DFT results

We ran LDA on the (010) surface plane of VTaNbC3 in Imm2 (film thickness 4.4 Å) and found that its WF is 3.71 eV. We ran PET-OMat-S (machine-learned potential) on a neutral C interstitial in HfZr2TiN4 in R3m (32-atom cell, from the pure elements) and found that its defect formation enthalpy ΔHf is 4.37 eV. We ran LAK on an ultrathin sheet of rhombohedral chromium tribromide (2-layer stack) and found that its magnetic moment is 0.75 μ_B/atom. We ran PBEsol on the (101) surface plane of titanium diantimonide in I4/mcm (film thickness 6.5 Å) and found that its ⟨dNN⟩ is 2.760 Å, its slab thickness d between the centres of the outermost atoms is 5.100 Å and its separation of the closest pair of atoms is 2.710 Å. When a neutral O interstitial in GeSi5N8 in Pm (28-atom cell) is calculated with PBE, the displacement d_max of the most displaced host atom is 0.192 Å. We ran rev-vdW-DF2 on an ultrathin sheet of tungstenite (tungsten disulfide) in P63/mmc (3-layer stack) and found that its ionization potential (IP) is 5.42 eV. In the lab, WS2 (R3m) shows an ionisation energy of 5.74 eV (film, 1 layer). When a neutral C-site vacancy (V_C) in ThAl4C4 in I4/m (periodic cell with 27 atoms) is calculated with r2SCAN, the average outward displacement of the defect's nearest neighbors is 0.091 Å and the displacement d_max of the most displaced host atom is 0.233 Å. When AlGaN2 in P4/mmm is calculated with MS2, the enthalpy of mixing ΔH_mix from the Fm-3m end members AlN and GaN is 41.99 meV atom⁻¹.